Formula	Space group	Method	Remark	E_form [eV per atom]	experiment
scheelite-type CaMoO4	I41/a, No. 88	r2SCAN+rVV10	-	-2.79	formation enthalpy -1546 kJ/mol (298 K, Kubaschewski's thermochemical tables)
B2CNi2Tm	I4/mmm, No. 139	r2SCANh	-	-0.57	-
Al4B14Ba6O33	P-1, No. 2	HSE06	-	-2.87	-
Cs2Hg3I8	Cm, No. 8	HSE06	it relaxed far from the starting structure	-0.85	-